Calculations on Zn_Al in La-Pd-Al compound La₅Pd₂Al (Fmmm, #69) (1 in 4) with HSE06 yield a mean density of states in a window of roughly ±0.4 eV centred on EF of 0.877 states/eV per atom. Calculations on zirconium oxide (Zr₃O) (P6₃22, #182) with SevenNet-0 (machine-learned potential) yield an atomic volume of 18 Å3/atom. Measurements on Zr3O (R-3c) find a volume of 17.83 Å³/atom (diffraction). Calculations on Ag_Fe in L12 Fe₃Ga (Pm3̄m, #221) (1 in 24) with r²SCAN yield a mean density of states in a window of roughly ±0.4 eV centred on EF of 0.476 states/eV per atom, a spin polarisation near the Fermi level of -41.67 %, a net spin magnetisation per cell of 56.81 μB and a largest single-site spin moment (m_max) of 2.687 μB. With rev-vdW-DF2, we obtain for a nanosheet of cobalt chloride (CoCl₃) (R3̄, #148) (2 layers) a cleaving energy of 0.2 J/m2. With r²SCAN, we obtain for neutral Pt_Sn in Sc-Pt-Sn compound Sc₂PtSn (P2₁/m, #11) (32-atom cell) a mean density of states in a window of roughly ±0.4 eV centred on EF of 0.423 states/eV per atom. Calculations on neutral V_In in indium gallium aluminum oxide (InGaAl₂O₆) (R3̄, #148) (40-atom cell) with B1WC yield a calculated largest Eg near the Fermi energy of 3.659 eV, a calculated gap between the highest occupied and lowest unoccupied levels of 0.000 eV, a net spin magnetisation per cell of 3 μB and a largest single-site spin moment (m_max) of 0.317 μB. Calculations on ordered AlP₀.₅As₀.₅ (I4̄2d, #122) with LDA (remark: doubtful) yield an electron effective mass of 0.31 m_0. Calculations on neutral V_Co in Ru-Co-Cu compound RuCo₂Cu (P4/mmm, #123) (32-atom cell, from the pure elements) with r2SCAN+rVV10 yield an E_form of 2.0 eV. Calculations on neutral V_K in potassium zinc antimonide (KZnSb) (P6̄m2, #187) (24-atom cell, from the pure elements) with HSE06 (remark: doubtful: it includes the strain energy of another functional's geometry) yield an E_form of 2.3 eV. Calculations on In_Zn in Sr-Pt-Zn compound SrPtZn (P6̄m2, #187) (1 in 8) with r2SCAN+rVV10 yield a substitution energy E_sub of 0.1 eV. With r²SCAN, we obtain for La₂Os₄GaCu₃C₂ (I4mm, #107) a mean density of states in a window of roughly ±0.4 eV centred on EF of 0.567 states/eV per atom. With PBEsol, we obtain for the (110) surface of Fe4Co3Pd (I41/amd) (6.1 Å film) a mean distance to the closest neighbouring atom of 2.389 Å, a film thickness measured between the outermost atomic centers of 4.232 Å and a minimum interatomic distance of 2.330 Å. Calculations on a neutral S-on-Se antisite (next to 5 Pb and 1 Sn) in Pb5SnS4Se2 (Pm) (24-atom cell) with HSE06 yield a calculated largest Eg near the Fermi energy of 0.686 eV and a calculated gap between the highest occupied and lowest unoccupied levels of 0.686 eV. With PBEsol, we obtain for Cd_Mg (site 1 of 2) in Mg-Sc-Ni compound Mg₄Sc₅Ni (P4/mmm, #123) (25% Cd) (remark: doubtful: a missing or small moment may come from starting with too little spin, or none) a net spin magnetisation per cell of 0.046 μB, a largest single-site spin moment (m_max) of 0.086 μB and a spin polarisation near the Fermi level of 1.66 %. With LDA, we obtain for CdInSbSe (R3m, #160) (remark: doubtful: it includes the strain energy of another functional's geometry) a formation energy of -0.3 eV atom⁻¹. Calculations on neutral V_Ag in Ni-Ag-Cu compound NiAgCu₆ (Pm, #6) (32-atom cell, from the pure elements) with r²SCAN yield an E_form of 0.5 eV.